{"formula": "CaY2PtAs3", "sg": "P63/mmc", "xc": "r²SCAN", "atomic volume [Å3/atom]": 24}
{"formula": "tetragonal Cu2HgI4", "sg": "I-4", "xc": "HSE06", "atomic volume [Å3/atom]": 34, "experiment": "Cu2HgI4 (I-42m): volume = 32.45 Å³/atom (diffraction)"}
{"formula": "TiCrRe2", "sg": "Fm-3m", "xc": "GGA-PBE", "atomic volume [Å3/atom]": 14}
{"formula": "monoclinic Ba(SCN)2", "sg": "C2/m", "xc": "r²SCAN", "atomic volume [Å3/atom]": 22, "experiment": "Ba(SCN)2 (C2/c): volume = 21.29 Å³/atom (diffraction)"}
{"formula": "cubic BaIrSb", "sg": "P213", "xc": "r²SCAN", "atomic volume [Å3/atom]": 29}
{"formula": "monoclinic LiBa4N2F3", "sg": "C2/m", "xc": "r²SCAN", "atomic volume [Å3/atom]": 22}
{"formula": "trigonal Au3GaBi2", "sg": "P3m1", "xc": "r²SCAN", "atomic volume [Å3/atom]": 24}
{"formula": "trigonal Re2Al3", "sg": "P-3m1", "case": "without spin polarization", "xc": "r²SCAN", "atomic volume [Å3/atom]": 17}
{"formula": "monoclinic Ba8(BrO3)Br15", "sg": "Pm", "xc": "r²SCAN+rVV10", "atomic volume [Å3/atom]": 31}
{"formula": "monoclinic TaI2F7", "sg": "C2/c", "xc": "rev-vdW-DF2", "atomic volume [Å3/atom]": 21}
{"formula": "orthorhombic CaBrCl", "sg": "Pmn21", "xc": "r²SCAN+rVV10", "atomic volume [Å3/atom]": 30}
{"formula": "orthorhombic NaRhH3", "sg": "Cmcm", "xc": "r²SCAN", "atomic volume [Å3/atom]": 9}
{"formula": "SrCaTl", "sg": "Pnma", "xc": "GGA-PBEsol", "atomic volume [Å3/atom]": 35}
{"formula": "CsZn2AsH2", "sg": "P-3m1", "xc": "r²SCAN+rVV10", "atomic volume [Å3/atom]": 20}
{"formula": "tetragonal La2Te", "sg": "I4/mmm", "xc": "r²SCAN+rVV10", "atomic volume [Å3/atom]": 32}
{"formula": "monoclinic TlC2O2", "sg": "C2/m", "xc": "r²SCAN", "atomic volume [Å3/atom]": 16}